## Ni5PdIn2 (space group I4/mmm)
r²SCAN-L results
net magnetic moment μ: 0.19 μB/atom

## HfTi2Cr2N5 (space group R3m), +2.4% biaxial strain parallel to (0001), zero out-of-plane strain
r²SCAN+rVV10 results
net magnetic moment μ: 0.54 μB/atom

## C16H24F4CuN2 (space group C2)
r2SCAN results
net magnetic moment μ: 0.02 μB/atom

## Cr3Fe (space group Cmcm)
PBEsol results
net magnetic moment μ: 0.42 μB/atom

## TaVSi6C8 (space group Pm)
TM results
net magnetic moment μ: 0.06 μB/atom

## BaVSe2H (space group P4/mmm)
LAK results
remark: not the ground state
net magnetic moment μ: 0.00 μB/atom

## Cd5NiO6 (space group P31m)
HSE06 results
remark: doubtful: the run may have ended in a false, metastable or unconverged electronic or spin state
net magnetic moment μ: 0.19 μB/atom

## MnW5 (space group Cmmm), opposite spins on successive (110) layers
PBEsol results
net magnetic moment μ: 0.00 μB/atom

## Fe5Pt4Ni4 (space group I4/m), 4 GPa
BEEF-vdW results
net magnetic moment μ: 1.37 μB/atom

## Mn2Fe2PdNi3 (space group C2/m)
HSEsol results
net magnetic moment μ: 0.00 μB/atom

## ordered Mg1.5Zn0.5VO4 (space group R-3m)
PBEsol+U results
net magnetic moment μ: 0.14 μB/atom

## RuRhCo6 (space group Pmm2), -2% isotropic strain within the (001) plane
PBEsol results
net magnetic moment μ: 1.06 μB/atom

## BaSrNiVO6 (space group F-43m)
r2SCAN results
net magnetic moment μ: 0.10 μB/atom

## TiNi7 (space group P-6m2)
r²SCAN+rVV10 results
net magnetic moment μ: 0.29 μB/atom

## shandite-type Co3Sn2S2
r2SCAN results
net magnetic moment μ: 0.14 μB/atom
experiment: saturation moment per atom 0.1314 μB (single crystal, magnetisation)

## CoNiCu (space group P3m1)
r2SCAN results
net magnetic moment μ: 0.84 μB/atom

## CrNi3Te4 (space group R3m), spins 120° spiral
PBEsol results
net magnetic moment μ: 0.00 μB/atom

## Ni7Au2 (space group P-62m)
SCAN+rVV10 results
net magnetic moment μ: 0.58 μB/atom

## MgCrO3 (space group Cmcm)
PBEsol results
net magnetic moment μ: 0.40 μB/atom

## Sr3HfFe2O9 (space group P4/mmm)
r2SCAN results
net magnetic moment μ: 0.53 μB/atom

## PtNi7 (space group P-6m2)
HSE06 results
net magnetic moment μ: 0.73 μB/atom

## Ca3NiMnO6 (space group R-3c), -2.4% biaxial strain in the (11-20) plane
LAK results
remark: not the ground state
net magnetic moment μ: 0.45 μB/atom

## Mo3VTe8 (space group Pmm2)
vdW-DF2 results
net magnetic moment μ: 0.07 μB/atom

## V2Ir5Mn (space group Amm2)
vdW-DF-cx results
net magnetic moment μ: 0.22 μB/atom